Computed values

orthorhombic Ca$_{2}$Si, Co-for-Ca substitution (CoCa) (4-fold site), 1 in every 16 substituted | DFT (r2SCAN) (remark: doubtful: the moment doesn't fit the electron count, so bands are partly filled on this k-mesh) | net spin moment of the cell: 2.802 μB | largest spin moment on one atom: 1.919 μB
ZnMgSeTe (space group P3m1), neutral Te interstitial, 36-atom cell | HSE06@PBE | theoretical widest gap near the Fermi level: 1.456 eV | theoretical gap between filled and empty levels: 1.456 eV
NbWCo$_{4}$ (space group F$\bar{4}$3m) | DFT-PBEsol | lattice constant a: 6.600 Å
HfTiN$_{2}$ (010) surface (space group Pmmn), t$_{film}$ = 6.6 Å | DFT (LDA) | density of states within about 0.2 eV of the Fermi level: 0.360 states/eV per atom
CaMnSi (100) surface (space group P4/nmm), t$_{film}$ = 5.8 Å | DFT-PBEsol | density of states within about 0.2 eV of the Fermi level: 0.757 states/eV per atom | spin polarisation near the Fermi level: 2.99 % | largest spin moment on one atom: 2.134 μB
HfTiNbN$_{3}$ (space group Imm2) | DFT (r2SCAN) | density of states within about 0.2 eV of the Fermi level: 0.350 states/eV per atom
ReSSe (space group P$\bar{1}$), two-dimensional (2D) nanosheet, number of layers: 2 | PBE+D3(BJ) | theoretical band gap: 1.25 eV [expt.: bulk ReSSe (alloy, P-1): optical gap = 1.39 eV (exciton peak in optical absorption)]
K2PtSi2 (space group P-3m1), (11-20) surface, 8.6 Å film | hybrid DFT (HSE06) | electron affinity: 3.52 eV
c-BP (110) surface, t$_{film}$ = 7.9 Å | DFT-PBE | ionization potential: 5.69 eV
Pd$_{4}$GeSi$_{3}$ (space group Pm) | DFT-PBE | density of states within about 0.4 eV of the Fermi level: 0.263 states/eV per atom
GaAlN$_{2}$ (11$\bar{2}$0) surface (space group P3m1), t$_{film}$ = 6.3 Å | PBEsol+D3 (remark: doubtful: it includes the strain energy of another functional's geometry) | surface energy: 2.50 J/m²
HfZrTi$_{2}$N$_{4}$ (space group Pmmm), neutral missing Hf atom (VHf), calculated in a cell of 32 atoms | r2SCAN+rVV10+SOC | density of states within about 0.4 eV of the Fermi level: 0.383 states/eV per atom
Co$_{3}$Pd (100) surface (space group Imm2), t$_{film}$ = 6.4 Å | DFT (LDA) | work function: 4.51 eV
t-HfO$_{2}$ (100) surface, t$_{film}$ = 7.2 Å | PW91 (remark: doubtful: it includes the strain energy of another functional's geometry) | surface energy: 1.05 J/m²
WTiO$_{4}$ (100) surface (space group Imm2), t$_{film}$ = 8.0 Å | revPBE | electron affinity: 2.94 eV
In$_{3}$Al$_{2}$P$_{5}$ (space group I$\bar{4}$m2) | DFT-PBEsol | theoretical smallest direct gap: 1.199 eV [expt.: In3Al2P5 (alloy, P63mc): band gap = 2.23 eV (nanostructure, 300 K, photoluminescence)]
CuAl$_{3}$ (110) surface (space group P4/mmm), t$_{film}$ = 3.9 Å | DFT-PBE (remark: doubtful: the k-mesh, or the interpolation on it, may be too coarse) | density of states within about 0.2 eV of the Fermi level: 0.573 states/eV per atom
LiPt$_{7}$ (space group Fm$\bar{3}$m), Ag-for-Pt substitution (AgPt) (next to 2 Li and 10 Pt), 1 in every 28 substituted | DFT-PBE | density of states within about 0.4 eV of the Fermi level: 1.010 states/eV per atom
Hf2CN (space group P4/mmm) | DFT (r2SCAN) | density of states within about 0.4 eV of the Fermi level: 0.210 states/eV per atom | shear modulus (Hill average): 203.0 GPa | Young's modulus (Hill average): 485.3 GPa | energy of mixing from HfN and HfC in the Fm-3m structure: -74.41 meV/atom | Poisson's ratio (Hill average): 0.195 | longitudinal speed of sound in a polycrystal: 6.370 km/s
Zr6MnTe2 (space group P-62m) | hybrid DFT (HSE06) | net magnetic moment: 0.21 μB per atom
LuS (10$\bar{1}$0) surface (space group P6$_{3}$/mmc), t$_{film}$ = 18.8 Å | MACE-MPA-0 (machine-learned potential) | surface energy: 0.83 J/m²
Ga$_{4}$AlN$_{5}$ (100) surface (space group I$\bar{4}$), t$_{film}$ = 7.1 Å | DFT-PBEsol | ionization potential: 5.77 eV
Al$_{2}$GeSiO$_{7}$ (space group Cm) | DFT-PBEsol | volume: 10.5 Å³ per atom
InGaSe$_{2}$ (space group R3m), two-dimensional (2D) nanosheet, number of layers: 2 | PBE+D3(BJ) | theoretical smallest direct gap: 1.141 eV
Ba2ZrTiO6 (space group Fm-3m), neutral Ti vacancy, 40-atom cell | DFT (r2SCAN) | mean outward shift of the defect site's first shell of neighbours: 0.130 Å | largest shift of a host atom: 0.130 Å
TaW (010) surface (space group Cmm2), t$_{film}$ = 4.6 Å | DFT-PBEsol | surface energy: 3.06 J/m²
WMoSSe$_{3}$ (space group Cm), two-dimensional (2D) nanosheet, number of layers: 2 | r2SCAN+D3(BJ) | ionization potential: 5.54 eV
θ-Al$_{2}$Cu (101) surface (space group I4/mcm), t$_{film}$ = 11.3 Å | DFT-PBE | density of states within about 0.2 eV of the Fermi level: 0.379 states/eV per atom
Cd$_{4}$S$_{2}$TeSe (space group Pm) | DFT (r2SCAN) (remark: doubtful: it includes the strain energy of another functional's geometry) | formation energy: -0.69 eV per atom
CuPd (space group R-3m) | PET-MAD-S 1.6 (machine-learned potential) | volume: 13.2 Å³ per atom [expt.: CuPd (Pm-3m): volume = 13.34 Å³/atom (diffraction)]
CdZnTe2 (space group R3m) | PBEsol+D3(BJ) (remark: doubtful: it includes the strain energy of another functional's geometry) | formation energy: -0.17 eV per atom
fluorite CdF$_{2}$ (111) surface, t$_{film}$ = 9.5 Å | HSE06@PBE | ionization potential: 9.97 eV [expt.: CdF2 (Fm-3m): ionisation energy = 11.7 eV (photoemission threshold, UPS)]